{"formula": "As4 In5 N1", "sg": "R3m, #160", "xc": "r2SCAN meta-GGA", "volume [Å³/atom]": 25.8}
{"formula": "F1 H2 K2 Rb1", "sg": "I4/mmm, #139", "xc": "optB88-vdW", "volume [Å³/atom]": 22.0}
{"formula": "radium calcium selenide (RaCaSe2)", "sg": "R-3m, #166", "xc": "PET-MAD-S 1.6 (machine-learned potential)", "volume [Å³/atom]": 32.8}
{"formula": "PtNO2F6", "sg": "Cmmm", "xc": "r2SCAN+rVV10", "volume [Å³/atom]": 12.4}
{"formula": "TiCu5 intermetallic", "sg": "Cmmm, #65", "xc": "DFT (PBEsol)", "volume [Å³/atom]": 12.2}
{"formula": "tin silicide (SnSi3)", "sg": "P-3m1, #164", "xc": "GFN1-xTB (tight binding)", "volume [Å³/atom]": 24.1}
{"formula": "InCu", "sg": "P63/mmc", "xc": "optB88-vdW", "volume [Å³/atom]": 19.4}
{"formula": "Al4 Ge1 O8", "sg": "C2/m, #12", "case": "+1% uniaxial strain along [100]", "xc": "DFT (PBEsol)", "volume [Å³/atom]": 10.0}
{"formula": "rubidium silver telluride (RbAg3Te2)", "sg": "P-3m1, #164", "xc": "HSE06 hybrid DFT", "volume [Å³/atom]": 38.4, "measured": "RbAg3Te2 (C2/m): volume 28.47 Å³/atom (diffraction)"}
{"formula": "Ca2 Mg2 S1 Se3", "sg": "Amm2, #38", "xc": "DFT (PBEsol)", "volume [Å³/atom]": 24.3}
{"formula": "LaCa4Mg", "sg": "P4/mmm", "xc": "DFT (PBEsol)", "volume [Å³/atom]": 36.2}
{"formula": "TiAg2Al intermetallic", "sg": "Fm-3m, #225", "xc": "DFT-LDA", "volume [Å³/atom]": 15.7}
{"formula": "Ge1 La4 Ru4 Si3", "sg": "I4mm, #107", "case": "at 1 GPa", "xc": "DFT (PBEsol)", "volume [Å³/atom]": 20.7}
{"formula": "ZnCu2SiS4", "sg": "Pmn21", "xc": "SevenNet-l3i5 (machine-learned potential)", "volume [Å³/atom]": 18.3, "measured": "volume 18.26 Å³/atom (296 K, diffraction)"}
{"formula": "CaNiN", "sg": "P42/mmc", "xc": "SevenNet-l3i5 (machine-learned potential)", "volume [Å³/atom]": 14.9, "measured": "volume 14.98 Å³/atom (diffraction)"}
{"formula": "thallium aluminum molybdenum oxide (TlAlMo2O8)", "sg": "P-3m1, #164", "xc": "HSE06 hybrid DFT", "volume [Å³/atom]": 17.1}
{"formula": "lithium calcium phosphide (LiCaP)", "sg": "P-62m, #189", "xc": "optB88-vdW", "volume [Å³/atom]": 19.5}
{"formula": "Br1 I1 Nb1 O1", "sg": "P1, #1", "xc": "DFT-LDA", "remark": "doubtful", "volume [Å³/atom]": 24.2}
{"formula": "cesium potassium bismuth fluoride (CsKBiF6)", "sg": "P3m1, #156", "xc": "DFT-LDA", "remark": "doubtful: it relaxed to a cell whose proportions differ from the given one's by over 8%", "volume [Å³/atom]": 16.5}
{"formula": "NaKZnS2", "sg": "P3m1", "xc": "DFT (PBEsol)", "volume [Å³/atom]": 23.6}
{"formula": "Be1 Cd6 Se1 Te6", "sg": "R3m, #160", "xc": "r2SCAN meta-GGA", "volume [Å³/atom]": 32.7}
{"formula": "C3 Cd2 N6 Zn1", "sg": "C2/m, #12", "case": "-1% biaxial strain in the (010) plane", "xc": "r2SCAN meta-GGA", "volume [Å³/atom]": 12.2}
{"formula": "ZrSe2Br2", "sg": "C2/m", "xc": "PET-OMAD-S+D3(BJ) (machine-learned potential)", "volume [Å³/atom]": 24.7}
{"formula": "Al2 As6 Ga5 N1", "sg": "R3m, #160", "xc": "DFT (PBEsol)", "volume [Å³/atom]": 21.1}